Calculations on 4H-ZnS (space group P6₃mc, no. 186) (started as P63mc (form 2)) with MACE-MPA-0+D3(BJ) (machine-learned potential) yield a total energy with respect to the P63mc structure (form 1) of 2.95 meV/atom. Calculations on rhombohedral ordered Sc₀.₄In₀.₂Al₀.₄N (space group R3̄m, no. 166) (-1% uniaxial strain along [0001]) with MACE-MPA-0 (machine-learned potential) (remark: without LO-TO splitting) yield a highest phonon wavenumber at q = 0 (without LO–TO splitting) of 662 cm-1. Calculations on MgCu2-type SrAl₂ (space group Fd3̄m, no. 227) with PW91+SOC yield a near-Fermi-level density of states (DOS, window half-width ≈ 0.2 eV) of 0.510 states/eV per atom. With PW91, we obtain for LaGa2 (space group P6/mmm) a bulk elastic modulus of 68 GPa. With DFT-LDA, we obtain for tetragonal Ga₂O₂Se (space group I4/mmm, no. 139) (remark: without LO-TO splitting) a highest phonon wavenumber at q = 0 (without LO–TO splitting) of 652 cm-1. With DFT (PBE), we obtain for Ga2AlInO6 (space group R3) (-1% biaxial strain in the (0001) plane) a unit-cell edge length a of 5.092 angstrom, a cell length c of 13.75 angstrom, a ρ of 6.087 g/cm3, a mean nearest-neighbor separation of 1.943 angstrom, a smallest first-neighbour distance of gallium of 1.939 angstrom and a distance from gallium to the furthest atom in its first coordination sphere of 2.114 angstrom. With PET-OMat-S (machine-learned potential), we obtain for monoclinic Ti₃O₅ (space group C2/m, no. 12) an average volume per atom of 11.1 Å³/atom. When it is measured, the volume is 10.93 Å³/atom (diffraction). With revPBE, we obtain for AgAu2Pt (space group F-43m) a calculated energy gap of 0.00 eV. Calculations on orthorhombic PbSiGe₂ (space group Pmm2, no. 25) (+4.5% uniaxial strain along [100]) with PET-OMAD-S (machine-learned potential) yield an average volume per atom of 26.5 Å³/atom. With r2SCAN+rVV10, we obtain for monoclinic InBNSb (space group Cm, no. 8) (at 0.5 GPa) a near-Fermi-level density of states (DOS, window half-width ≈ 0.2 eV) of 0.308 states/eV per atom and a mean Fermi velocity ⟨vF⟩ of 7.232 10⁵ m/s. Calculations on trigonal WTiAl₁₀ (space group P312, no. 149) with DFT (PBE) yield a ΔEf of -0.17 eV/atom. Calculations on monoclinic B₆N₅P (space group Cm, no. 8) (-0.8% biaxial strain in the (001) plane) with rev-vdW-DF2 yield an average volume per atom of 10.8 Å³/atom.